DFT results

W18ReS35 (P3m1) was studied in r2SCAN+rVV10, where its shear modulus equals 41 GPa and its Young's modulus equals 100 GPa. FeCo4Ga5 (P4/mmm) was studied in r²SCAN, where its shear modulus equals 86 GPa and its Young's modulus equals 220 GPa. LuV6S8 (P-3m1) was studied in r²SCAN, where its shear modulus equals 61 GPa and its Young's modulus equals 149 GPa. Co5As (P4/mmm) was studied in r²SCAN, where its shear modulus equals 40 GPa and its Young's modulus equals 110 GPa. Within r²SCAN, Mo5SiB2 (I4/mcm) is found to have a shear modulus of 155 GPa and a Young's modulus of 393 GPa. In the lab, it shows a shear modulus of 151 GPa (single crystal, isotropic average of single-crystal elastic constants) and a Young's modulus of 383 GPa (single crystal, isotropic average of single-crystal elastic constants). Within r²SCAN, RbNa2Ba2H5Br2 (I4/mmm) is found to have a shear modulus of 16 GPa and a Young's modulus of 39 GPa. Within LDA, Ru3Ga (Pmma) is found to have a shear modulus of 114 GPa and a Young's modulus of 304 GPa. La3AsN (Cmcm) was studied in r²SCAN, where its shear modulus equals 36 GPa and its Young's modulus equals 91 GPa. Ti6Ru7Be (R-3) was studied in r²SCAN, where its shear modulus equals 107 GPa and its Young's modulus equals 278 GPa. Within LDA, LaOs (P63/mmc) is found to have a shear modulus of 32 GPa and a Young's modulus of 87 GPa. Within r2SCAN+rVV10, Nb5Se4 (I4/m) is found to have a shear modulus of 57 GPa and a Young's modulus of 148 GPa. Ba3V2O8 (R-3m) was studied in r2SCAN+U, where its shear modulus equals 35 GPa and its Young's modulus equals 92 GPa. Cd2Zn2PSe2I (Pc) was studied in r2SCAN+rVV10, where its shear modulus equals 18 GPa and its Young's modulus equals 47 GPa. Within r2SCAN+rVV10, KIn4As3Se2 (P-4m2) is found to have a shear modulus of 17 GPa and a Young's modulus of 44 GPa. Within r²SCAN, PaB2C (Cmmm) is found to have a shear modulus of 145 GPa and a Young's modulus of 355 GPa. Fe4N3 (I4/mmm) was studied in r²SCAN, where its shear modulus equals 118 GPa and its Young's modulus equals 298 GPa. Within r2SCAN+rVV10, Na6Ba2SrTe6 (R-3) is found to have a shear modulus of 15 GPa and a Young's modulus of 37 GPa. Sr6Ni3O11 (Immm) was studied in r²SCAN, where its shear modulus equals 61 GPa and its Young's modulus equals 158 GPa. Within r2SCAN+U, Ti2VO5 (C2/c) is found to have a shear modulus of 86 GPa and a Young's modulus of 223 GPa. Within r²SCAN, LiB2PN4 (I-42m) is found to have a shear modulus of 219 GPa and a Young's modulus of 521 GPa. Within r2SCAN+rVV10, LiSr4B3N6 (Im-3m) is found to have a shear modulus of 44 GPa and a Young's modulus of 112 GPa. Within r²SCAN, Ti3Fe2Co4GaGe2 (P3m1) is found to have a shear modulus of 108 GPa and a Young's modulus of 271 GPa. Ba4Sb2Te (I-42d) was studied in r2SCAN+rVV10, where its shear modulus equals 19 GPa and its Young's modulus equals 48 GPa. Within r²SCAN, ZrNi4In (F-43m) is found to have a shear modulus of 74 GPa and a Young's modulus of 196 GPa.